First-principles data

GaIn2P3 (Immm, no. 71) (constrained to the In2GaAs3 lattice) was studied in LDA, where its average DOS within approximately ±0.2 eV of the Fermi level equals 0.633 states/eV per atom.
Mo2WS2Se2Te2 (P3m1, no. 156) (biaxial ε∥ = -3%, (0001) plane) was studied in PBE0, where its theoretical energy gap equals 0.7 eV.
Hf2Si2CGe3 (Cmm2, no. 35) was studied in HSE06 (remark: doubtful: it includes the strain energy of another functional's geometry), where its heat of formation equals 0.2 eV per atom.
Within PBEsol, ZnSe (R3m, no. 160) is found to have a hole conductivity effective mass (directional harmonic mean) of 0.258 m_0, a G_Hill of 28.41 GPa, an E_VRH of 74.38 GPa, a C11 of 105.8 GPa and a C12 of 49.16 GPa. As measured, ZnSe (F-43m) has a hole mass of 0.6 m_e (density-of-states), a shear modulus of 28.5 GPa (polycrystal) and a Young's modulus of 70.97 GPa.
FeBi2TiO6 (R-3, no. 148) (biaxial ε∥ = +1.5%, (0001) plane) was studied in r2SCAN, where its a-axis lattice constant equals 5.820 Å, its c-axis length equals 13.01 Å, its ρ_calc equals 8.062 g/cm³, its avg. NN distance rNN equals 2.079 Å, its minimum first-shell coordination distance d_min of Fe equals 2.163 Å and its longest Fe–neighbour distance in the first coordination sphere equals 2.163 Å.
Within rVV10, Ni2VTe6 (C2/m, no. 12) (pressure: 3 GPa) is found to have a net magnetic moment μ of 0.2 μB/atom.
Y3RhAgPdGa3 (P-6) (+1.5% uniaxial strain along [11-20]) was studied in r2SCAN, where its a-axis lattice constant equals 7.369 Å, its c-axis length equals 3.774 Å, its ρ_calc equals 7.359 g/cm³, its avg. NN distance rNN equals 2.761 Å, its minimum first-shell coordination distance d_min of Pd equals 2.817 Å and its longest Pd–neighbour distance in the first coordination sphere equals 2.904 Å.
Within HSE06+D3(BJ), C10H6Ga2F4N4 (C2/m, no. 12) (uniaxial strain ε = +3% along [001]) is found to have a theoretical min. direct gap of 5.057 eV.
Fe2YC6 (P-31m, no. 162) was studied in SCAN+rVV10 (remark: doubtful: the cell's symmetry or starting geometry may have kept it from a lower structure), where its heat of formation equals 1.2 eV per atom.
Li2SrNb2O7 (I4/mmm) (-1% biaxial strain in the (001) plane) was studied in GW (G0W0@PBE), where its theoretical min. direct gap equals 3.534 eV.
Within MACE-MPA-0 (machine-learned potential), MoPtPdSi3 (P4mm) (at 20 GPa) is found to have a V/N of 13 Å³/atom.
GeSi5 (P3m1, no. 156) (uniaxial strain ε = -1.2% along [11-20]) was studied in PBEsol, where its V/N equals 20 Å³/atom.
CaTiIrAl (P4222) was studied in PET-OMAD-S (machine-learned potential), where its G_Hill equals 31.64 GPa, its E_VRH equals 86.81 GPa, its highest Γ-point phonon frequency of the simulation cell equals 364.4 cm-1, its energy relative to the F-43m ordering equals 63.74 meV/atom, its isotropic Poisson ratio (VRH) equals 0.372 and its polycrystalline longitudinal sound velocity equals 4.508 km s⁻¹.
Within r2SCAN, Au6PdCr (C2/m, no. 12) is found to have a heat of formation of -0.1 eV per atom.
NbRu4C3N2 (R-3m, no. 166) (constrained to the Ti4NbC3N2 lattice) was studied in r2SCAN, where its average DOS within approximately ±0.2 eV of the Fermi level equals 0.639 states/eV per atom.
Within PBEsol+SOC, Pd3Au (Cmmm, no. 65) (pressure: 6 GPa) is found to have an average DOS within approximately ±0.2 eV of the Fermi level of 1.506 states/eV per atom and an average electron speed at the Fermi level of 2.682 10⁵ m/s.
Within r2SCAN, Ga4CuMnSc2 (Amm2, no. 38) is found to have an average DOS within approximately ±0.2 eV of the Fermi level of 0.469 states/eV per atom, a DOS spin polarization near EF of -47.24 % and a maximum local spin moment of 3.087 Bohr magnetons.
SnMgNa2SSe3 (Cm, no. 8) was studied in PBEsol, where its ρ_calc equals 3.325 g/cm³, its avg. NN distance rNN equals 2.548 Å, its a-axis lattice constant equals 8.129 Å, its b lattice parameter equals 8.250 Å, its c-axis length equals 7.892 Å and its β angle of the conventional unit cell equals 120.2 deg.
Within r2SCAN, TaMnNi5Rh (Pmmm) is found to have a longest Mn–neighbour distance in the first coordination sphere of 2.583 Å.
Within r2SCAN, cubic CsPbBr3 (Pm-3m) (-0.5% uniaxial strain along [110]) is found to have a hole conductivity effective mass (directional harmonic mean) of 0.177 m_0, an E(ε) − E(0) of 0.062 meV/atom and a uniaxial normal stress (compression negative) of -0.081 GPa. Experimentally, unstrained CsPbBr3 (Pnma) has a hole mass of 0.26 m_e (angle-resolved photoelectron spectroscopy).
Within optB88-vdW, NiAs-type SnAu is found to have a bulk modulus B0 of 66 GPa.
GaLaO3 (Pm-3m, no. 221) was studied in PBEsol, where its heat of formation equals -2.7 eV per atom.
CsGa6 (Pm-3m) was studied in PBEsol, where its lowest optical phonon frequency at Γ (imaginary shown as negative) equals 28.71 cm-1.
Within r2SCAN, AlIn5P4As2 (P3m1, no. 156) (biaxial ε∥ = +1%, (11-20) plane) is found to have a theoretical min. direct gap of 0.588 eV.
TaW2HfC4 (C2/m, no. 12) was studied in MACE-MPA-0 (machine-learned potential), where its lowest optical phonon frequency at Γ (imaginary shown as negative) equals 30.85 cm-1.
Within HSE06+D3, C18H4F4N4Se4 (P-1, no. 2) is found to have a theoretical min. direct gap of 2.224 eV.
Within r2SCAN, ZrMnCu2S4 (Fmm2, no. 42) is found to have a heat of formation of -1.0 eV per atom.
Within PBEsol, Fe5Co2Ni (I4/mmm) (-1% biaxial strain in the (001) plane) is found to have a theoretical energy gap of 0.0 eV.
Within r2SCAN+rVV10, WFeO4Cl (Pmmn, no. 59) (udud magnetic order) is found to have a maximum local spin moment of 4.069 Bohr magnetons and a total energy with respect to the ferromagnetically initialised state of -9.546 meV per Fe atom.
RhMnP (P-62m, no. 189) was studied in SevenNet-l3i5 (machine-learned potential), where its G_Hill equals 34.06 GPa, its E_VRH equals 96.60 GPa, its C11 equals 338.6 GPa, its C12 equals 259.2 GPa, its C13 equals 119.2 GPa and its C33 equals 218.8 GPa.
C4H6I2N2Zn (Cmcm, no. 63) (pressure: 8 GPa) was studied in r2SCAN+D3(BJ), where its V/N equals 12 Å³/atom. In the lab, C4H6I2N2Zn (Cmcm) at ambient pressure shows a volume of 17.37 Å³/atom (220 K, diffraction).
Within MACE-MPA-0 (machine-learned potential), Ni4MnY2P3 (P-4m2, no. 115) (remark: without LO-TO splitting) is found to have a highest optical phonon frequency at Γ of 359 cm-1.